{"formula": "hexagonal KIBr2", "sg": "P6_3/mmc", "xc": "M08-HX", "calculated Eg^dir [eV]": 5.479}
{"formula": "tetragonal Fe4Co3Pt", "sg": "I4/mmm", "xc": "N12", "net magnetic moment μ [Bohr magnetons per atom]": 1.99}
{"formula": "tetragonal FeSbO4", "sg": "I4_1md", "xc": "r2SCAN meta-GGA", "calculated Eg^dir [eV]": 1.543}
{"formula": "monoclinic Ca4SnGeTe6", "sg": "C2/m", "xc": "SCAN+rVV10", "remark": "doubtful: it includes the strain energy of another functional's geometry", "E_f [eV/atom]": -1.23}
{"formula": "Ti3SiO", "sg": "Cmcm", "xc": "MS-B86bl", "remark": "doubtful: it includes the strain energy of another functional's geometry", "E_f [eV/atom]": -1.44}
{"formula": "triclinic C12H24N2S2", "sg": "P-1", "case": "external pressure of 3 GPa", "xc": "evGW0@r²SCAN", "calculated electronic band gap [eV]": 4.42}
{"formula": "trigonal InAl3As2Sb2", "sg": "P3m1", "xc": "PET-MAD-S 1.6 (machine-learned potential)", "C44 [GPa]": 24.92, "Poisson's ratio (Voigt–Reuss–Hill average)": 0.282, "calculated Vickers hardness (empirical relation) [GPa]": 4.401, "aggregate compressional wave velocity VP [km/s]": 4.632, "polycrystalline transverse sound velocity [km/s]": 2.554, "ΘD (elastic) [K]": 281.2}
{"formula": "hexagonal CeZnIn", "sg": "P6_3/mmc", "xc": "HSE06 hybrid DFT", "calculated electronic band gap [eV]": 0.00}
{"formula": "MgCo6GaC2", "sg": "Fm-3m", "case": "no spin", "xc": "r²SCAN-L", "remark": "doubtful: it includes the strain energy of another functional's geometry", "energy relative to the ferromagnetically initialized state [meV per Co atom]": 33.46}
{"formula": "Ta2MoS6", "case": "2D sheet", "xc": "r2SCAN meta-GGA", "E_f [eV/atom]": -1.10}
{"formula": "Be3Zn3S4Te2", "sg": "P3m1", "xc": "BEEF-vdW", "volume per atom [Å^3/atom]": 20.3}
{"formula": "rhombohedral Ti7Mo6", "sg": "R-3m", "xc": "MS2", "electronic density of states near the Fermi level (within about 0.4 eV) [states/eV per atom]": 1.068}
{"formula": "orthorhombic MgCd3Se3Te", "sg": "Amm2", "xc": "BLYP", "E_f [eV/atom]": -0.84}
{"formula": "trigonal Sc4Sb2BiP", "sg": "P-3m1", "xc": "HSE06 hybrid DFT", "E_f [eV/atom]": -1.19}
{"formula": "IrPt12Ga3", "sg": "P4/mmm", "xc": "SevenNet-0 (machine-learned potential)", "volume per atom [Å^3/atom]": 15.4}
{"formula": "cubic MgZrCoIn", "sg": "F-43m", "case": "constrained to the MgZrIrIn lattice", "xc": "optB86b-vdW", "aggregate compressional wave velocity VP [km/s]": 4.438, "polycrystalline transverse sound velocity [km/s]": 2.290, "ΘD (elastic) [K]": 291.7}
{"formula": "LiEuBi", "sg": "P63/mmc", "xc": "DFT (PBEsol)", "crystallographic density Dx [g/cm^3]": 7.853, "mean nearest-neighbor separation [angstrom]": 2.989, "a [angstrom]": 4.830, "c-axis lattice parameter [angstrom]": 7.701, "average of the 12 shortest interatomic distances from the Eu site [angstrom]": 3.389}
{"formula": "tetragonal Ce2Pt4ZnAl3", "sg": "P-4m2", "case": "constrained to the Ce2Pt4ZnSn3 lattice", "xc": "PBEsol+SOC", "electronic density of states near the Fermi level (within about 0.2 eV) [states/eV per atom]": 2.130, "maximum atom-resolved spin moment [Bohr magnetons]": 0.743, "largest orbital moment magnitude on any atom [Bohr magnetons]": 0.763}
{"formula": "full-Heusler ZrCo2Ga", "sg": "Fm-3m", "case": "+2% isotropic strain within the (001) plane", "xc": "DFT-LDA", "electronic density of states near the Fermi level (within about 0.2 eV) [states/eV per atom]": 0.841, "⟨vF⟩ [10⁵ m/s]": 2.512, "spin polarisation near the Fermi level [%]": 1.54, "maximum atom-resolved spin moment [Bohr magnetons]": 0.179}
{"formula": "CrSiO3", "sg": "Pmma", "case": "spins parallel", "xc": "rev-vdW-DF2", "net magnetic moment μ [Bohr magnetons per atom]": 0.80}
{"formula": "orthorhombic CsRbMnF5", "sg": "Pmmm", "xc": "PBEsol+DMFT", "largest screened d-shell local moment in the paramagnetic phase [Bohr magnetons]": 3.919, "maximum equal-time d-shell moment [Bohr magnetons]": 3.969}
{"formula": "NbPt3", "sg": "Pm-3m", "case": "-1.5% uniaxial strain along [001]", "experiment": "unstrained NbPt3 (P21/m): volume = 15.35 Å³/atom (diffraction)", "xc": "r2SCAN meta-GGA", "volume per atom [Å^3/atom]": 15.6}
{"formula": "Lu3InO6", "sg": "R-3", "xc": "r²SCAN-L", "calculated electronic band gap [eV]": 3.45}
{"formula": "Cs2KMoBrCl5", "sg": "I4mm", "xc": "PBEsol+DMFT", "largest screened d-shell local moment in the paramagnetic phase [Bohr magnetons]": 2.836, "maximum equal-time d-shell moment [Bohr magnetons]": 3.020}